First-principles data

When Ca₄ZnO₅ (I4) (strained +3.6% in shear between [001] and [110]) is calculated with r2SCAN+rVV10, the calculated band gap is 3.79 eV.

We ran SG4 on β-TaNO (P2₁/c) (biaxially strained by +1.6% in the (010) plane) and found that its mean clamped-ion dielectric constant is 8.810 and its orientationally averaged refractive index in the long-wavelength limit is 2.968.

When MnFeCo₂Ni₈ (Fmm2) is calculated with rev-vdW-DF2 (remark: doubtful: it includes the strain energy of another functional's geometry), the excess enthalpy over a mechanical mixture of Pmm2 FeCoNi₄ and Pmm2 MnCoNi₄ is -3.303 meV atom⁻¹.

When Sb4Te4I3Cl (Cm) is calculated with rVV10, the calculated band gap is 0.46 eV.

We ran SOGGA on SnV₃C₂Ge₂ (Pmm2) and found that its density of states N(E) averaged over approximately EF ± 0.2 eV is 0.818 states/eV per atom, its near-EF spin polarization is 3.53 % and its maximum local spin moment is 1.024 μ_B.

When Cs₂TiTeO₆ (Fm3̄m) is calculated with DFT (PBEsol), the isotropic Poisson ratio (VRH) is 0.310.

We ran DFT (PBEsol) on AlB₂N₃ (P6₃mc) (remark: without LO-TO splitting) and found that its highest-frequency Γ mode without LO–TO splitting is 1237 1/cm.

We ran MACE-MPA-0 (machine-learned potential) on Ge₂O₃ (P2₁/c) and found that its lowest q = 0 optical phonon frequency ν_opt (minus sign if imaginary) is 83.01 1/cm.

We ran DFT (LDA) on Li₂AgCl₃ (Immm) and found that its mh* (harmonic average over directions) is 1.467 m0.

We ran hybrid DFT (HSE06) on half-Heusler TaIrGe (biaxially strained by +2% in the (110) plane) and found that its calculated band gap is 1.55 eV. As measured, unstrained TaIrGe (cubic half-Heusler (LiAlSi-type), F-43m) has a band gap of 1.64 eV (ceramic, 300 K, UV-vis diffuse reflectance).

When KCa4Sb3 (P4/mmm) is calculated with DFT (r2SCAN), the D_calc is 2.903 g/cm³, the average distance from each atom to its closest neighbor is 3.256 Å, the a-axis lattice constant is 5.299 Å, the c is 11.51 Å and the mean distance between the calcium site and the 9 closest atoms is 3.506 Å.

When CaAl₂B₂O₇ (R32) is calculated with hybrid DFT (HSE06), the calculated minimum vertical band gap is 6.520 eV.

When TiRuNiAl (F4̄3m) (constrained to the TiRuRhAl lattice) is calculated with hybrid DFT (HSE06), the net magnetization is 0.25 Bohr magnetons per atom.

When CaSF6 (C2) is calculated with DFT (PBEsol) (remark: doubtful), the lattice constant b is 6.299 Å, the c is 6.630 Å, the angle β between the conventional lattice vectors a and c is 112.7 degrees and the mean distance between the calcium site and the 10 closest atoms is 2.635 Å.

When V₄SiC₂S (P6̄m2) is calculated with PBEsol+DMFT, the highest long-lived on-site d-electron moment in the paramagnetic (PM) phase is 0.183 μ_B, the largest equal-time local magnetic moment of any d shell is 1.793 μ_B and the quasiparticle mass enhancement factor m*/mb is 1.211.

When MnCo3 (R-3m) is calculated with SevenNet-l3i5 (machine-learned potential), the shear modulus (VRH average) is 105.8 GPa, the polycrystalline Young's modulus (Hill) is 289.7 GPa, the elastic modulus C11 is 596.6 GPa, the elastic modulus C12 is 356.9 GPa, the elastic modulus C13 is 204.1 GPa and the elastic modulus C33 is 615.0 GPa.